Simulation summary

AgTe2 (Pa-3) by r2SCAN meta-GGA -> G-modulus 16 GPa, Young's modulus E 42 GPa
ordered Mg0.5Zn0.5S (P-4m2) by Boltzmann equation in the hybrid HSE06 -> wave-like tunneling fraction of κL at 300 K from the Boltzmann transport equation with HSE06 0.53 %, anisotropy factor κ_lat(max)/κ_lat(min) at T = 300 K from the BTE with the HSE06 hybrid functional 1.25, smallest eigenvalue of κ_lat (HSE06, phonon BTE, T = 300 K) 14.92 W m-1 K-1, average phonon linewidth-to-frequency ratio at 300 K from the Boltzmann transport equation with HSE06 0.94 %, orientationally averaged κph at T = 300 K from the BTE with HSE06 force constants 17.45 W m-1 K-1, directionally averaged HSE06 κL at 300 K with 20 nm grains 4.56 W m-1 K-1
ReP3 (Pnma) by r2SCAN, averaged at 300 K, over all directions -> direction-averaged hole mass 0.56 m0
Li2SrAg2 (P4/mmm) by r2SCAN meta-GGA -> spin polarization P of the electric current (P < 0 for minority spin) 0.00 %, ωp,min over all directions 4.69 eV, largest plasma energy ħω_p along any direction 5.58 eV, ρ × λ 16.3 10⁻¹⁶ Ω m², resistivity–mean free path product along the most favorable axis 14.1 10⁻¹⁶ Ω m², resistivity–mean free path product along the least favorable axis 17.8 10⁻¹⁶ Ω m²
B2 ScPd by phonons alone in r2SCAN, at 300 K -> electron MFP at 300 K (r²SCAN, incl. SOC correction if any) 7.7 nm, electron-phonon resistivity ρe-ph at T = 300 K 10.77 micro-ohm cm
Mg2AsN3 (Cmc21), temperature: 300 by Boltzmann equation in the hybrid HSE06 -> orientationally averaged κph at T = 300 K from the BTE with HSE06 force constants 44.52 W m-1 K-1, smallest eigenvalue of κ_lat (HSE06, phonon BTE, T = 300 K) 40.43 W m-1 K-1, anisotropy factor κ_lat(max)/κ_lat(min) at T = 300 K from the BTE with the HSE06 hybrid functional 1.26, average phonon linewidth-to-frequency ratio at 300 K from the Boltzmann transport equation with HSE06 0.62 %, wave-like tunneling fraction of κL at 300 K from the Boltzmann transport equation with HSE06 0.64 %
Tb3MgCd2 (Cmmm) by phonons alone in r2SCAN, at 300 K -> r2SCAN electron mean free path at 300 K 3.1 nm
lithium aluminum selenide (I-42d) by HSE06 hybrid DFT -> calculated minimum direct energy gap 3.93 eV [observed: LiAlSe2 (Pna21): band gap = 3.6 eV (powder, optical band gap)]
IrSbS(010) surface (Pca21) by r2SCAN meta-GGA -> ionization potential 5.5 eV
Zr3Cu4Si2 (P-62m) by r2SCAN meta-GGA -> ρ 7.01 g/cm3, energy relative to competing phases -12 meV atom⁻¹, E_coh 5.22 eV per atom, total density of states (TDOS) at EF 0.37 per eV per atom
BaLaPb (I4/mmm) by r2SCAN meta-GGA -> ρ 6.50 g/cm3, energy relative to competing phases 30 meV atom⁻¹, E_coh 3.61 eV per atom, total density of states (TDOS) at EF 0.48 per eV per atom
In2O(PO4) (P-1) by phonons at Γ and the response to a field (r2SCAN+rVV10) -> static dielectric constant εs (AMSET input) 11.8, effective polar optical phonon energy 50 meV